Calculated properties

Compound & Space group & Case & Theory & Remark & Highest phonon wavenumber at q = 0 (without LO–TO splitting) [cm⁻¹] & experiment \\
\hline
CrCo$_2$S$_4$ & P$\bar{4}$2m & - & r2SCAN+rVV10 & doubtful; without LO-TO splitting & 495 & - \\
ε-Ti2N & P42/mnm & -1% biaxial strain in the (110) plane & MACE-MPA-0 (machine-learned potential) & without LO-TO splitting & 585 & - \\
PbZnS2 & Pmn21 & - & DFT (PBEsol) & without LO-TO splitting & 335 & - \\
chalcopyrite MgSiP2 & I-42d & on the lattice of CdSiP2 & r2SCAN meta-GGA & without LO-TO splitting & 467 & - \\
AlIn$_3$N$_3$As & Cm & - & MACE-MPA-0 (machine-learned potential) & without LO-TO splitting & 591 & - \\
B1 lead(II) sulfide & - & - & HSE06 hybrid DFT & without LO-TO splitting & 36 & highest zone-centre phonon 65.04 cm⁻¹ (300 K, zone-centre TO phonon) \\
ZnSrBaGe & R3m & - & PET-OMat-S (machine-learned potential) & without LO-TO splitting & 196 & - \\
Ag$_2$BaSe$_2$ & P$\bar{3}$m1 & fixed SrAg$_2$Se$_2$ cell & DFT (PBEsol) & without LO-TO splitting & 180 & - \\
Sn$_8$PtHg$_3$ & Pm$\bar{3}$m & fixed Zn$_3$PtSn$_8$ cell & DFT (PBEsol) & without LO-TO splitting & 163 & - \\
F & Cmce & at 2 GPa & DFT-LDA & without LO-TO splitting & 952 & - \\
Al$_3$B$_3$As$_4$Sb$_2$ & P3m1 & -0.75% (0001) biaxial strain & SG4 & without LO-TO splitting & 619 & - \\
half-Heusler IrTiAs & - & external pressure of 2 GPa & PET-OMAD-S (machine-learned potential) & without LO-TO splitting & 258 & - \\
strontium orthogermanate (Sr$_2$GeO$_4$) & Ama2 & -1% (010) biaxial strain & DFT (PBEsol) & without LO-TO splitting & 732 & - \\
Ti7NbC4 & R3m & - & MACE-MPA-0 (machine-learned potential) & without LO-TO splitting & 667 & - \\
MgBe2ZnS4 & P-42m & - & B3PW91 & without LO-TO splitting & 560 & - \\
Sc6WO12 & R-3 & +1.8% shear strain between [1-100] and [0001] & HSE06 hybrid DFT & without LO-TO splitting & 860 & - \\
CdNaRbF$_6$ & P312 & +1.5% shear, axes [11$\bar{2}$0] and [0001] & r2SCAN meta-GGA & without LO-TO splitting & 457 & - \\
ordered ZnS$_{0.75}$Te$_{0.25}$ & P$\bar{4}$m2 & - & DFT (PBEsol) & without LO-TO splitting & 312 & - \\
Rh$_4$Pt$_3$Ir & R$\bar{3}$m & external pressure of 3 GPa & PET-OMat-S (machine-learned potential) & without LO-TO splitting & 228 & - \\
bismuth antimonide (BiSb) & R3m & - & DFT (PBEsol) & without LO-TO splitting & 117 & - \\
SnHfO3 & R3m & -4.5% biaxial strain in the (0001) plane & DFT-LDA & without LO-TO splitting & 694 & - \\
1T-hafnium disulphide & P$\bar{3}$m1 & under uniaxial strain of -4.5% in the [11$\bar{2}$0] direction & rev-vdW-DF2 & without LO-TO splitting & 339 & unstrained HfS2 (P-3m1): highest zone-centre phonon 336 cm⁻¹ (single crystal, Raman scattering) \\
Cd$_3$Ir$_2$Fe & P4/mmm & fixed FeIr$_2$Al$_3$ cell & MACE-MPA-0 (machine-learned potential) & without LO-TO splitting & 341 & - \\
Al$_3$PtNbTi & Amm2 & - & HSE06 hybrid DFT & without LO-TO splitting & 370 & - \\